Computed values

PBEsol run on Nb3CN2 (space group P-62m) finished: C33 = 812.1 GPa, C44 = 181.3 GPa, polarization-averaged intraband plasma energy = 3.444 eV, intraband plasma frequency ω_p (E ∥ ab) = 3.407 eV, unscreened plasma frequency along c = 3.517 eV, ρ × λ (directional average) = 15.14 10⁻¹⁶ Ω m²
r2SCAN run on cesium strontium tin telluride Cs2SrSnTe4 (space group I-42m) finished: mean atomic volume = 43.5 Å³ per atom
r2SCAN+SOC run on Cd2SnSiBi4 (space group I-42m) finished: N(E) within ~0.2 eV of E_F = 0.212 states/eV per atom
optB86b-vdW run on CuAuMg6Zn4 (space group Imm2) (remark: doubtful: it includes the strain energy of another functional's geometry) finished: ΔE_mix vs. Amm2 AuMg3Zn2 and Amm2 CuMg3Zn2 = 6.088 meV per atom
PBEsol run on intermetallic Zr2AgIn (space group Pmm2) finished: mean atomic volume = 20.3 Å³ per atom
r2SCAN run on Sr2Sn4Sb3As (space group Cm) finished: frequency of the highest optical mode at Γ in the computed cell = 165.4 cm⁻¹, ΔE_mix vs. R-3m SrSn2Sb2 and R-3m SrSn2As2 = 8.539 meV per atom
HISS run on intermetallic Ag3CuIn2 (space group Pm) (remark: doubtful) finished: N(E) within ~0.4 eV of E_F = 0.212 states/eV per atom
WC run on Ca4PBiCl2 (space group P2/m) finished: m_h* (harmonic average over directions) = 0.375 m_0
PBEsol run on zirconium vanadium arsenide ZrVAs2 (space group P63mc), keeping the ZrTiAs2 lattice finished: N(E) within ~0.2 eV of E_F = 0.919 states/eV per atom, spin polarization near E_F = 60.57 %, largest local spin magnetic moment μ_spin = 1.160 μ_B
r2SCAN run on calcium indium oxide (space group Cmcm), +1.5% equibiaxial strain in (100) finished: lowest zone-center optical phonon frequency (negative if imaginary) = 53.51 cm⁻¹
AK13 run on barium calcium titanium oxide BaCaTi2O6 (space group R3) (remark: doubtful) finished: conduction-band effective mass = 5.20 m_0
PBEsol run on baddeleyite-type NbNO, +0.5% equibiaxial strain in (010) finished: computed min. direct gap = 1.781 eV [lab value: NbNO (P21/c): optical gap 2.1 eV (at an unstated temperature, on a film)]
HSE06 run on CsLiHgF6 (space group P312) finished: N(E) within ~0.2 eV of E_F = 0.909 states/eV per atom
HSE06 run on MgCdHgZnS4 (space group Pm) finished: computed band-gap energy = 2.23 eV
HSE06 run on Al4NPAs2 (space group P-42m), +2% equibiaxial strain in (001) finished: computed band-gap energy = 0.74 eV
HSE06 run on intermetallic MgLaPd2Al (space group I-4m2) finished: computed band-gap energy = 0.00 eV
PBEsol run on Zr3MoSi2Ge2 (space group Pmm2) finished: N(E) within ~0.2 eV of E_F = 0.586 states/eV per atom
B1WC run on In2Al2AsSb3 (space group P3m1) finished: computed min. direct gap = 0.452 eV
r2SCAN run on titanium molybdenum tungsten boride Ti3Mo2WB6 (space group C2) finished: N(E) within ~0.4 eV of E_F = 0.216 states/eV per atom
PBEsol run on Na3LiH4Te4 (space group P1) finished: density = 2.941 g/cm^3, nearest-neighbor distance averaged over all atoms = 2.128 angstrom, unit-cell parameter b = 6.850 angstrom, Te-site bond distance averaged over the first neighbor shell = 1.679 angstrom
evGW@r2SCAN run on scandium gallium nitride Sc5Ga3N8 (space group Pmmm), keeping the Sc5In3N8 lattice finished: computed band-gap energy = 1.90 eV
SevenNet-0 (machine-learned potential) run on cadmium lead selenide Cd3PbSe4 (space group R3m), keeping the Cd3HgSe4 lattice (remark: without LO-TO splitting) finished: ω_max(Γ) = 189 cm⁻¹
vdW-DF-C09 run on calcium zirconium hafnium oxide CaZrHf2O7 (space group C2), +2% equibiaxial strain in (001), other strain components zero finished: computed min. direct gap = 4.541 eV
PBEsol run on Rb2Li2Cd2Se3S (space group C2) finished: conduction-band effective mass = 0.19 m_0
revPBE0+SOC run on Ba2Ca4HfO8 (space group I4/mmm) finished: incompressibility = 90 GPa
LDA run on r-boron monosulfide finished: mean atomic volume = 13.1 Å³ per atom
MS2 run on Ga2AlAsSe3 (space group Cm) finished: computed band-gap energy = 0.75 eV
LDA run on Cu4SnSiS6 (space group Cm) finished: computed band-gap energy = 0.33 eV [lab value: Cu2Sn0.5Si0.5S3 (alloy, Cc): band gap 1.4 eV]
PET-MAD-S 1.6 (machine-learned potential) run on Na5CuSbAs (space group R3m) (remark: without LO-TO splitting) finished: ω_max(Γ) = 283 cm⁻¹
PET-OMat-S+D3(BJ) (machine-learned potential) run on marcasite-type ruthenium diarsenide (space group Pnnm), +1% uniaxial deformation along [001] finished: mean atomic volume = 16.7 Å³ per atom [lab value: unstrained RuAs2 (Pnnm): volume 16.61 Å³/atom (diffraction)]
HSE06 run on Cd7S4TeSe2 (space group Cm) finished: computed band-gap energy = 1.23 eV
SOGGA11 run on antimonselite (antimony(III) selenide), -2% equibiaxial strain in (100) finished: computed min. direct gap = 0.977 eV [lab value: unstrained Sb2Se3 (orthorhombic, Pnma): smallest direct gap 1.17 eV (298 K)]